DFT results

| crystal | symmetry | system | experiment | theory | result |
|---|---|---|---|---|---|
| orthorhombic CaReO4Cl·2H2O | Cmcm, no. 63 | - | volume 12.69 Å³/atom (85 K, diffraction) | r²SCAN | volume 12.8 Å³/atom |
| BaSrGeO4 | P212121 | at 300 K | - | r²SCAN | median free path (heat carriers) 9.5 nm; median speed (heat carriers) 2.3 km/s; median lifetime (heat carriers) 3.3 ps |